| crystal | space group | system | theory | remark | result | measured |
|---|---|---|---|---|---|---|
| Mo3B | Cmcm | - | PET-OMat-S (machine-learned potential) | - | bulk modulus 264 GPa | - |
| Ge₅N₈Si | Pm, no. 6 | biaxial ε∥ = +1.6%, (001) plane | DFT (r2SCAN) | - | electron effective mass 0.28 m_e | - |
| C15 Al₂Sc | Fd3̄m, no. 227 | - | DFT (PBEsol) | - | lattice constant a 7.527 Å; density 3.082 g/cm³; mean distance to the nearest neighbour 2.814 Å; shortest distance from Sc to its first shell of neighbours 3.120 Å; longest distance from Sc to its first shell of neighbours 3.259 Å | a = 7.58 Å (powder XRD), density = 3.017 g/cm³ (X-ray density) |
| O₄TiZr | Cmmm, no. 65 | ε = +1.5% along [001], all other strain components zero | PET-MAD-S 1.6+D3(BJ) (machine-learned potential) | - | energy relative to the unstrained cell 3.628 meV/atom; uniaxial stress, positive in tension 6.717 GPa | - |
| B₆Ca | Pm3̄m, no. 221 | ε = -2.25% along [001], all other strain components zero | r²SCAN+D3(BJ) | - | energy relative to the unstrained cell 7.527 meV/atom; uniaxial stress, positive in tension -10.82 GPa | - |
| NTi | - | - | DFT (r2SCAN) | - | volume 10 Å³/atom | volume = 9.49 Å³/atom (diffraction) |
| Ta2TiN3 | P-6 | - | DFT (PBEsol) | - | calculated band gap 0.0 eV | - |
| MoWSb2 | P-3m1 | - | DFT (PBEsol) | doubtful | density of states at the Fermi level 0.618 states/eV per atom; mean Fermi velocity 3.615 10⁵ m/s | - |
| half-Heusler NiSbYb | - | - | DFT (PBEsol) | - | lattice constant a 6.261 Å; density 9.565 g/cm³; mean distance to the nearest neighbour 2.711 Å; shortest distance from Ni to its first shell of neighbours 2.711 Å; longest distance from Ni to its first shell of neighbours 2.711 Å | a = 6.238 Å (diffraction) |
| LaRu₃Si₂ | P6/mmm, no. 191 | (0001) biaxial strain, ε∥ = -2.4%, ε⊥ = 0 | DFT (PBE) | - | density of states within about 0.2 eV of the Fermi level 0.975 states/eV per atom; energy relative to the unstrained cell 23.54 meV/atom; mean in-plane stress, positive in tension -9.719 GPa | - |
| 4H-SiC | P63mc | +3% uniaxial strain along [0001] | GFN1-xTB (tight binding) | - | hole mass (harmonic mean over directions) 1.000 m_e; energy relative to the unstrained cell 13.01 meV/atom; uniaxial stress, positive in tension 12.19 GPa | unstrained SiC (4H, P63mc): hole mass = 1 m_e (300 K) |
| HfMoN₄W₂ | P6̄m2, no. 187 | uniaxially strained by +1.5% along [0001] | DFT (PBEsol) | - | mean transverse strain -0.395 % | - |